| crystal | symmetry | system | functional | remark | result | experimental value |
|---|---|---|---|---|---|---|
| (0001) In₂Pt₃ surface | P6₃/mmc | slab thickness = 6.9 Å | GGA-PBEsol | - | mean nearest-neighbour (NN) spacing 2.700 angstrom; extent of the slab's atomic coordinates along the surface normal 4.672 angstrom; closest atom–atom distance 2.676 angstrom | - |
| TiN | - | film, in (110) orientation,, about 8 Å thick, with tantalum in place of the outermost titanium | GGA-PBE | - | computed energy band gap 0.00 eV | - |
| NbLiO₃ | C2/c | - | GGA-PBEsol | - | computed minimum direct band gap 3.687 eV | NbLiO3 (R3c): smallest direct gap 4.0 eV (single crystal, 298 K, direct transition) |
| Ru₅GeSi₄ | R-3m | - | GGA-PBEsol | - | a 4.142 angstrom; lattice parameter c 25.40 angstrom | - |
| Zn₅CdS₄Te₂ | Cm | - | GLLB-SC | - | electron effective mass 0.16 mₑ | - |
| NbSSe | P-6m2 | - | rev-vdW-DF2 | doubtful | electronic density of states near the Fermi level (within about 0.4 eV) 0.692 states/eV per atom | - |
| Sn₄PbSe₅ | I4/mmm | Cl_Se (next to 4 Pb and 2 Sn), dopant: Cl, 20% | r²SCAN | - | a 4.295 angstrom; lattice parameter c 30.53 angstrom; average of the 6 shortest interatomic distances from the doping site 3.110 angstrom; relative variation of the volume per atom 1.718 % | - |
| (100) NiPtSi₂ surface | Pmn2₁ | slab thickness = 7.0 Å | GGA-PBE | - | mean nearest-neighbour (NN) spacing 2.321 angstrom; extent of the slab's atomic coordinates along the surface normal 5.221 angstrom; closest atom–atom distance 2.244 angstrom | - |
| ZrHfSi₂O₈ | I-4m2 | Al_Si (site 1 of 2), 1/6 substitution | GGA-PBE | - | a 6.660 angstrom; lattice parameter c 6.071 angstrom; average of the 4 shortest interatomic distances from the doping site 1.743 angstrom; relative variation of the volume per atom 1.223 % | - |
| MoNbN₂ | P6₃/mmc | - | GGA-PBE | - | V/N 10.5 A^3/atom | - |
| Zn₃Cd₂MgO₆ | - | film, in (10-10) orientation,, thickness ≈ 10 Å, indexed as {11-20} in the underlying hexagonal cell, Hg substituted for the outermost Cd | r²SCAN | - | E_vac − E_VBM 6.26 eV | - |
| Al2O3 | Pbcn | - | SevenNet-l3i5+D3(BJ) (machine-learned potential) | - | V/N 8.4 A^3/atom | Al2O3 (R-3c): volume 8.47 Å³/atom (diffraction) |
| (110) FeTi surface | Pm-3m | slab thickness = 12.4 Å | GGA-PBEsol | - | computed energy band gap 0.00 eV | bulk FeTi (CsCl type, Pm-3m): band gap 0 eV (a metal, no gap) |
| Ge₇Si₃ | Cm | Ga_Si (site 2 of 3), 1/9 substitution | GGA-PBEsol | - | a 6.890 angstrom; unit-cell parameter b 3.982 angstrom; lattice parameter c 16.28 angstrom; average of the 4 shortest interatomic distances from the doping site 2.444 angstrom; relative variation of the volume per atom 0.428 % | - |
| α-V2O5 | Pmmn | Sn substituting for V, 25% Sn | WC | - | net spin magnetization integrated over the cell 0.927 Bohr magnetons; maximum spin magnetic moment on a single atom 0.499 Bohr magnetons | - |
| (100) LiRbS surface | P4/nmm | slab thickness = 10.9 Å | GGA-PBE | doubtful: it includes the strain energy of another functional's geometry | surface energy γ 0.41 J/m2 | - |
| (110) antifluorite K₂O surface | Fm-3m | slab thickness = 6.7 Å | HSE | - | computed energy band gap 1.89 eV | - |
| Co5Pd3N2 | I4/mmm | - | GGA-PBE | - | electronic density of states near the Fermi level (within about 0.4 eV) 1.168 states/eV per atom; spin polarization near the Fermi level -64.75 %; maximum spin magnetic moment on a single atom 1.641 Bohr magnetons | - |
| Ga₂NP | R3m | - | GGA-PBE | - | V/N 16.2 A^3/atom | - |
| Ge₉Si₅ | Cm | P_Si (site 2 of 5), 1/15 substitution | PET-OMAD-S (machine-learned potential) | - | energy of substitution 0.43 eV | - |
| (001) cubic PdSe₂ surface | - | slab thickness = 6.2 Å | GGA-PBE | doubtful | electronic density of states near the Fermi level (within about 0.2 eV) 0.263 states/eV per atom | - |
| (100) Al₃Ga₂InSb₆ surface | C2 | slab thickness = 13.3 Å | DFT-LDA | - | EA 4.15 eV | - |
| NiCoFe₂ | P4/mmm | - | GGA-PBE | - | total magnetic moment per atom 1.95 μB per atom | - |
| ZnCdIn4O8 | F-43m | - | GGA-PBE | - | ΔE_f -1.46 eV per atom | - |